Simulation summary

Q: What does DD-r2SCANH with spin-orbit coupling give for La₂Pb₂O₇ [Imma, No. 74]?
A: The DD-r²SCANH Eg(min. direct) − Eg(fundamental) is 0.00 eV.

Q: What does r²SCAN give for MnMgS₂ [Pnnm, No. 58]?
A: The max. AM spin splitting is 0.44 eV, the average altermagnetic spin splitting is 0.105 eV and the E(lowest non-altermagnetic order) − E(lowest altermagnetic order) is 32.2 meV per magnetic atom.

Q: What does PBEsol give for europium(II) chloride fluoride [P4/nmm, No. 129]?
A: The ΔE(f → empty bands) in the Hubbard-I limit is 3.5 eV.

Q: What does r2SCAN+rVV10 give for TiHgTl₂Te₄ [I4̄2m, No. 121]?
A: The ΔEf is -0.45 eV atom⁻¹.

Q: What does PBE give for Ga₃Ti₂ [P4/m, No. 83]?
A: The volume is 15.9 Å3/atom.
In experiments on it, the volume is 15.84 Å³/atom (diffraction).

Q: What does r²SCAN give for CrAs [F-43m]?
A: The volume is 22.4 Å3/atom.
Measurements on CrAs (Pnma) find a volume of 15.57 Å³/atom (diffraction).

Task: estimate the HSE06 result for Ba₂C₂O₄F₂ [C2/m, No. 12].
Answer: calculated E_gap 5.23 eV

Task: estimate the r²SCAN result for BeB3P3O13 [P1].
Answer: net magnetization 0.00 Bohr magnetons per atom

Task: estimate the r²SCAN result for InAuTe₂ [I4̄2d, No. 122].
Answer: mass per unit volume 7.05 g cm⁻³, energy relative to competing phases 39 meV/atom, cohesion energy 2.89 eV atom⁻¹ and DOS at the Fermi level 0.00 per eV per atom

Q: What does r²SCAN give for LuScRuCu [P4/nmm]?
A: The volume is 17.8 Å3/atom.

Q: What does HSE06 give for silicon sesquitelluride [P3̄1m, No. 162]?
A: The calculated smallest direct gap is 2.19 eV.
Experiment gives Si2Te3 (hexagonal, P-31c) a band gap of 1.89 eV.

Q: What does r2SCAN+D4 give for La3SbO3F3 [R-3m]?
A: The volume is 17.9 Å3/atom.

Q: What does r²SCAN give for CoMnTi₂ [Fm3̄m, No. 225]?
A: The net magnetization is 0.00 Bohr magnetons per atom.

Q: What does PBE give for IrBe2 [Pnma]?
A: The ΔEf is -0.56 eV atom⁻¹.

Task: estimate the r²SCAN result for L12 Ni₃V.
Answer: max. atomic moment 1.14 μ_B, saturation magnetization 0.00 T, unsigned degree of spin polarisation at EF 0.0 % and min(E_non-FM) − EFM -18 meV per magnetic atom

Q: What does HSEsol give for cesium cadmium tribromide [P6₃/mmc, No. 194]?
A: The net magnetization is 0.00 Bohr magnetons per atom.

Task: estimate the PBE result for WNd₂LiO₆ [P2₁/c, No. 14] (remark: 4f moments left out).
Answer: max. atomic moment 0.37 μ_B, saturation magnetization 0.09 T, unsigned degree of spin polarisation at EF 99 % and min(E_non-FM) − EFM 5 meV per magnetic atom

Q: What does r²SCAN give for potassium hexachlorohafnate(IV) [R3̄, No. 148]?
A: The volume is 28.4 Å3/atom.

Task: estimate the r2SCAN+U result for Ti₂MnO₄ [I4₁/a, No. 88].
Answer: energy relative to competing phases -6 meV/atom

Task: estimate the r2SCAN+rVV10 result for BiGeTaO₆ [Cc, No. 9].
Answer: net magnetization 0.00 Bohr magnetons per atom

Q: What does r2SCAN+U give for CoO2H [Pnnm] (no spin)?
A: The volume is 6.8 Å3/atom.
Experiment gives CoO2H (P63/mmc) a volume of 7.77 Å³/atom (diffraction).

Task: estimate the PBE result for perovskite CoNaF₃.
Answer: max. atomic moment 2.50 μ_B, saturation magnetization 0.00 T and min(E_non-FM) − EFM -80 meV per magnetic atom
When it is measured, the ordered moment is 3.4 μB (for Co, 4.2 K).

Q: What does r2SCAN+U give for CoNaKO₃ [I4mm, No. 107]?
A: The mass per unit volume is 3.43 g cm⁻³.

Q: What does rev-vdW-DF2 give for caesium hexachlorotantalate [C2/c, No. 15]?
A: The net magnetization is 0.00 Bohr magnetons per atom.